Computed values

## rock-salt VN in Fm-3m
TPSS results
remark: without LO-TO splitting
highest optical phonon frequency at Γ: 417 1/cm

## TiSiC2 in P3m1, +0.8% biaxial strain in the (11-20) plane
DFT-PBEsol results
remark: without LO-TO splitting
highest optical phonon frequency at Γ: 714 1/cm

## rhombohedral LiGeSi in R3m, #160
PET-OMAD-S (machine-learned potential) results
remark: without LO-TO splitting
highest optical phonon frequency at Γ: 437 1/cm

## CaGa2P2 in P63/mmc, at 3 GPa
PET-OMAD-S (machine-learned potential) results
remark: without LO-TO splitting
highest optical phonon frequency at Γ: 323 1/cm

## NaCl-type CuCl
GFN1-xTB (tight binding) results
remark: without LO-TO splitting
highest optical phonon frequency at Γ: 161 1/cm
measured: CuCl (F-43m): highest zone-centre phonon 166 cm⁻¹ (4.2 K, inelastic neutron scattering)

## orthorhombic HfZrO₄ in Pmmn, #59, -1% isotropic strain within the (001) plane
DFT-PBEsol results
remark: without LO-TO splitting
highest optical phonon frequency at Γ: 685 1/cm

## KCdSb in P4/nmm, -1% biaxial strain in the (001) plane
PET-MAD-S 1.6 (machine-learned potential) results
remark: without LO-TO splitting
highest optical phonon frequency at Γ: 145 1/cm

## cubic MgEu in Pm-3m, #221, uniaxial strain ∥ [001]: -2%
DFT-PBE results
remark: without LO-TO splitting
highest optical phonon frequency at Γ: 181 1/cm

## zinc-blende AlP
RPBE results
remark: without LO-TO splitting
highest optical phonon frequency at Γ: 420 1/cm
measured: zone-centre TO phonon 439.4 cm⁻¹ (zincblende, single crystal)

## trigonal Ti₃Hf₅C₄ in P3m1, #156
PET-OMat-S (machine-learned potential) results
remark: without LO-TO splitting
highest optical phonon frequency at Γ: 613 1/cm

## zinc-blende HgSe in F-43m, #216, +2.4% equibiaxial strain in (001), other strain components zero
DFT (LDA) results
remark: without LO-TO splitting
highest optical phonon frequency at Γ: 124 1/cm
measured: unstrained HgSe (F-43m): highest zone-centre phonon 133 cm⁻¹ (90 K, Raman scattering)

## PbFI, 2D sheet
SevenNet-l3i5 (machine-learned potential) results
remark: without LO-TO splitting
highest optical phonon frequency at Γ: 254 1/cm

## ZrSiC2 in P3m1
DFT-PBEsol results
remark: without LO-TO splitting
highest optical phonon frequency at Γ: 765 1/cm

## α-cristobalite GeO2 in P41212, -1.2% biaxial strain in the (001) plane
PET-OMat-S (machine-learned potential) results
remark: without LO-TO splitting
highest optical phonon frequency at Γ: 887 1/cm
measured: unstrained GeO2 (rutile-type, P42/mnm): highest zone-centre phonon 873 cm⁻¹ (300 K, micro-Raman spectroscopy)

## hexagonal Mo₃InS₃ in P6₃/m, #176
DFT-r2SCAN results
remark: without LO-TO splitting
highest optical phonon frequency at Γ: 352 1/cm

## cubic K3Bi in Fm-3m, +1% uniaxial strain along [110]
SevenNet-l3i5+D3(BJ) (machine-learned potential) results
remark: without LO-TO splitting
highest optical phonon frequency at Γ: 115 1/cm